First-principles data

[PBEsol] Hg₄ZnSe₂Te₃ (#160) (remark: without LO-TO splitting): top optical phonon = 175 cm⁻¹
[HSE06] TiPtAl (#194) (remark: without LO-TO splitting): top optical phonon = 344 cm⁻¹
[PET-OMat-S (machine-learned potential)] CSi₃ (#187), under biaxial strain of +2.25% in the (0001) plane, other dimensions fixed (remark: without LO-TO splitting): top optical phonon = 727 cm⁻¹
[PET-OMat-S (machine-learned potential)] Ta₄ZnPd₅ (#65) (remark: without LO-TO splitting): top optical phonon = 203 cm⁻¹
[PET-OMat-S (machine-learned potential)] TaNb₅Ru₂ (#139) (remark: without LO-TO splitting): top optical phonon = 236 cm⁻¹
[r2SCAN] Mg₅SSe₄ (#139), (001)-plane biaxial strain: -1.5% (remark: without LO-TO splitting): top optical phonon = 315 cm⁻¹
[PET-OMat-S (machine-learned potential)] Hf₄PbGeAs₆ (#121) (remark: without LO-TO splitting): top optical phonon = 242 cm⁻¹
[HSE06] Hf₂GaSb₃ (#115), at 4.5 gigapascals (remark: without LO-TO splitting): top optical phonon = 216 cm⁻¹
[r2SCAN] MnRuPdAl (#216), same cell size and shape as MnRuNiAl (remark: without LO-TO splitting): top optical phonon = 344 cm⁻¹
[rVV10] ZrTiTe₄ (#10), at 1.5 gigapascals (remark: without LO-TO splitting): top optical phonon = 239 cm⁻¹
[r2SCAN] greenockite (CdS), uniaxial [11̄00] strain of -0.5% (remark: without LO-TO splitting): top optical phonon = 297 cm⁻¹ [experimental value: CdS (F-43m): highest zone-centre phonon = 246 cm⁻¹ (film, 4.1 nm, 100 K, in situ resonant Raman)]
[MEAM (force field)] B2 TiCo (Pm-3m) (remark: without LO-TO splitting): top optical phonon = 307 cm⁻¹